## monoclinic NiNb₂O₆ (nickel niobate) (P2₁/c)
r²SCAN+U results
lowest optical vibration at Γ: 77 cm⁻¹

## rock-salt barium selenide, temperature: 300, bands: hse06, carriers: holes, doping: 19
perturbation theory (r²SCAN) results
electronic permittivity, as AMSET was given it: 4.8

## hexagonal Li₃O₄ (P6̄m2)
DFT-r2SCAN results
formation energy: -1.29 eV/atom

## trigonal Zn₅Pd₅Sb (P3m1)
r²SCAN+rVV10 results
shear modulus: 22 GPa
Young's modulus: 62 GPa

## NaBaNb2O5N (Cm)
at 0 K, r²SCAN results
largest clamped Pockels coefficient r: 60.85 pm/V
largest clamped n³r: 707.3 pm/V
largest clamped n³r over the permittivity along the field: 12.56 pm/V

## Th3P4-type Ti3N4 (I-43d)
DFT-r2SCAN results
net magnetic moment: 0.00 μB/atom

## tetragonal Ni₃DyLaP₃O (P4/nmm)
DFT-r2SCAN results
volume: 15.1 Å³/atom

## Hf2Sb3 (P4/nmm), (111) surface
r²SCAN+rVV10 results
surface energy: 0.79 J/m2

## Ta2NbN3 (P-62m)
DFT-r2SCAN results
density: 12.09 g/cm³
energy above competing phases: -7 meV/atom
cohesive energy: 7.48 eV/atom
states at Fermi level: 0.10 per eV per atom

## HoCuO3 (Pnma), plane: (0 1 0)
r²SCAN+U results
remark: 4f levels left out
gap's change for 1% of stretch in the plane: -98 meV

## monoclinic InCd₂AgSb₄ (Pc)
DFT-r2SCAN results
formation energy: -0.06 eV/atom

## cubic AlRe₃O₁₂ (aluminum perrhenate) (Ia3̄), (100)-oriented surface
DFT-r2SCAN results
surface energy: 1.19 J/m2

## hexagonal SnCuTi (P6₃mc)
r²SCAN+rVV10 results
volume: 17.6 Å³/atom

## MgV2O4 (I41/a)
r²SCAN+U results
remark: without LO-TO splitting
highest zone-center phonon frequency: 675 cm-1

## monoclinic NiLi₂GeO₄ (C2/m)
DFT-HSE06 results
calculated band gap: 4.63 eV

## La2Bi2Ti3O12 (Aea2)
r²SCANh results
calculated band gap: 3.37 eV

## monoclinic AgCu₃P₈ (P2₁/c)
DFT-r2SCAN results
shear modulus: 49 GPa
Young's modulus: 125 GPa

## Si19C4 (P-43n)
DFT-r2SCAN results
calculated band gap: 1.03 eV

## rutile tantalum dioxide
DFT-r2SCAN results
volume: 11.7 Å³/atom
experimental value: TaO2 (I41/a): volume 11.31 Å³/atom (diffraction)

## hexagonal RuRe₃Y₂ (P6₃/mmc), (0001)-oriented surface
DFT-r2SCAN results
work function: 2.56 eV

## orthorhombic CuCsO (Cmcm), temperature: 900, bands: hse06, carriers: electrons, doping: 19
strained cells' stresses (r²SCAN+U) results
longitudinal modulus, as AMSET was given it: 33 GPa

## RuTeS (P213)
r²SCAN+rVV10 results
volume: 18.3 Å³/atom

## cubic Pd₆RhLi₄P₆ (Im3̄m)
DFT-r2SCAN results
net magnetic moment: 0.00 μB/atom

## orthorhombic V₄PuO₁₂ (Pbcn)
DFT-r2SCAN results
density: 3.66 g/cm³
energy above competing phases: 15 meV/atom
cohesive energy: 5.95 eV/atom